At the DFT (PBEsol) level, a Fe substitutional on Au in A15 Ta3Au (1 in every 8 substituted) shows a N(E) within ~0.4 eV of E_F of 1.059 states/eV per atom.
At the vdW-DF-cx level, a neutral Ga-on-In antisite (site 3 of 4) in tetragonal ordered In4.5Ga0.5Sn (space group P4/mmm) (cell size N_atoms = 24) shows a N(E) within ~0.4 eV of E_F of 0.480 states/eV per atom.
According to TM, a neutral Hf vacancy (next to 12 Co, 1 Fe and 3 Hf) in Hf3FeCo8 (space group R3m) (36-atom cell) has a N(E) within ~0.4 eV of E_F of 1.057 states/eV per atom, a spin polarization P close to the Fermi level of -47.72 %, a total magnetization of the cell of 35.09 Bohr magnetons and a largest on-site spin moment of 2.925 Bohr magnetons.
According to DFT (PBEsol), triclinic Br4 Pb6 Se1 Te3 (space group P1) has an enthalpy of formation of -0.64 eV atom⁻¹.
At the PBEsol+D3 level, orthorhombic silver aluminium oxide shows a calculated largest gap near E_F of 0.731 eV and a calculated electronic gap between occupied and empty levels of 0.731 eV. Experiment gives it a band gap of 2.95 eV (orthorhombic β).
According to MACE-MPA-0 (machine-learned potential), the (100) orthorhombic Cu2 S1 Se2 Si1 surface (space group Cmc21) (slab thickness = 5.7 Å) has a γ_surf of 0.15 J/m2.
According to PET-MAD-S 1.6 (machine-learned potential), a neutral Mg vacancy in cubic intermetallic MgIrRhAl (space group F-43m) (32-atom simulation cell, with respect to the elemental phases) has an energy of formation of 3.01 eV.
At the r²SCAN+D3(BJ) level, the (100) surface of In2AsSb (space group P4/nmm) (8.5 Å film) shows a γ_surf of 0.53 J/m2.
At the r²SCAN+D3(BJ)-ATM level, tetragonal hafnium zirconium carbide (HfZr2C3) (space group I4/mmm) shows a N(E) within ~0.4 eV of E_F of 0.131 states/eV per atom.
According to PBEsol+U, β2-Na2UF6 has a largest on-site spin moment of 1.677 Bohr magnetons.
At the SCAN+rVV10 level, a B substitutional on N (next to 3 Hf and 3 Nb) in trigonal hafnium titanium niobium nitride (HfTiNbN3) (space group P3m1) (1 in every 27 substituted) (remark: doubtful: the result may have an error that comes from the set-up or the analysis) shows a N(E) within ~0.4 eV of E_F of 0.351 states/eV per atom.
According to r2SCAN meta-GGA, a neutral Ge vacancy in tetragonal Ag1 Ge1 Mg2 Te4 (space group I-42m) (cell size N_atoms = 32) has an average outward breathing displacement of the defect's nearest neighbours of -0.265 Å and a largest displacement of a host atom of 1.276 Å.
At the HSE06 hybrid DFT level, the (0001) rhombohedral intermetallic MgAg4Al2 surface (space group R-3m) (slab thickness = 6.9 Å) shows a calculated band gap E_g of 0.00 eV.
At the DFT (PBEsol) level, a (10-10) film of Zr3C2N (about 8 Å thick ({211} on the underlying cubic axes)) shows an electron work function of 4.03 eV.
At the DFT (PBEsol) level, monoclinic strontium hafnium lead oxide (Sr2HfPbO6) (space group P21/c) shows a bulk modulus of 143 GPa.
At the SCAN level, an ultrathin sheet of hexagonal At2 Pb1 (space group P63mc) (1-layer) shows an ionization energy of 6.12 eV.
At the rVV10 level, a Gd substitutional on Bi in rhombohedral dibismuth triselenide (space group R-3m) (1 in every 14 substituted) shows a calculated largest gap near E_F of 0.464 eV and a calculated electronic gap between occupied and empty levels of 0.464 eV. In the lab, undoped Bi2Se3 (quintuple-layer structure, R-3m) shows a band gap of 0.3 eV (ARPES).
At the SevenNet-l3i5 (machine-learned potential) level, Nb2Mo2S3Se5 (space group Cm) (remark: doubtful: it includes the strain energy of another functional's geometry) shows an enthalpy of formation of -0.82 eV atom⁻¹.
At the HSE06 hybrid DFT level, monoclinic strontium scandium bismuth oxide (Sr2ScBiO6) (space group P21/c) shows an enthalpy of formation of -2.49 eV atom⁻¹.
According to optB86b-vdW+U, tetragonal magnesium chromium telluride (MgCr2Te4) (space group I41/amd) has a largest on-site spin moment of 3.440 Bohr magnetons.
At the r2SCAN meta-GGA level, a (010) slab of monoclinic indium manganese zirconium sulfide (In2MnZr2S6) (space group C2/m) (slab thickness = 16.3 Å) (remark: not the ground state) shows a calculated band gap E_g of 0.60 eV.
According to r2SCAN meta-GGA, Hf substituting for Ir in IrAl3 (space group P63/mmc) (12.5% Hf) has a lattice parameter a of 4.302 Å, a unit-cell edge length c of 7.917 Å, an average nearest-neighbor distance at the 11-coordinate dopant site of 2.728 Å and a volume change per atom of 3.754 %.
At the HSE06 hybrid DFT level, an Y substitutional on La in monoclinic lanthanum nickel oxide (LaNi2O4) (space group C2/c) (1 in every 4 substituted) shows a calculated largest gap near E_F of 1.106 eV, a calculated electronic gap between occupied and empty levels of 1.106 eV, a total magnetization of the cell of 4 Bohr magnetons and a largest on-site spin moment of 0.656 Bohr magnetons.
At the DFT (PBEsol) level, monoclinic S2 Se1 Te2 Zn5 (space group Cm) shows a m_e* of 0.11 m0.
According to DFT (PBEsol), the (010) surface of YTaN2O (space group Pmc21) (6.1 Å film) has a γ_surf of 0.75 J/m2.
At the r²SCANh level, a neutral Zn vacancy (site 2 of 2) in monoclinic manganese zinc oxide (MnZn2O3) (space group Cc) (cell size N_atoms = 36) shows a calculated largest gap near E_F of 0.990 eV, a calculated electronic gap between occupied and empty levels of 0.990 eV, a total magnetization of the cell of 2 Bohr magnetons and a largest on-site spin moment of 4.202 Bohr magnetons.
At the r2SCAN meta-GGA level, trigonal C2 Si1 Ta1 Ti2 (space group P-3m1) shows a lattice parameter a of 3.082 Å and a unit-cell edge length c of 17.81 Å.
At the r2SCAN meta-GGA level, a Cl substitutional on O (site 2 of 3) in monoclinic Cs1 O8 P2 Ta1 (space group C2/m) (1 in every 24 substituted) shows an energy of substitution of 3.48 eV.
At the r2SCAN meta-GGA level, a Mn substitutional on Ru (14-fold site) in tetragonal intermetallic Ru2PtNiAl4 (space group P4mm) (1 in every 8 substituted) shows an energy of substitution of 0.61 eV.
According to DFT (PBEsol), the (001) orthorhombic intermetallic FePd3Cu surface (space group Cmcm) (slab thickness = 3.9 Å) has an electron work function of 5.01 eV.
According to DFT-LDA, an ultrathin sheet of monoclinic Bi2 I2 S1 Te1 (space group Pm) (3L) (remark: doubtful) has an EA of 5.84 eV.
At the mTASK level, the (100) surface of UCuBi2 (space group P4/nmm) (4.5 Å film) (remark: not the ground state) shows a N(E) within ~0.2 eV of E_F of 0.251 states/eV per atom, a spin polarization P close to the Fermi level of 75.40 % and a largest on-site spin moment of 2.830 Bohr magnetons.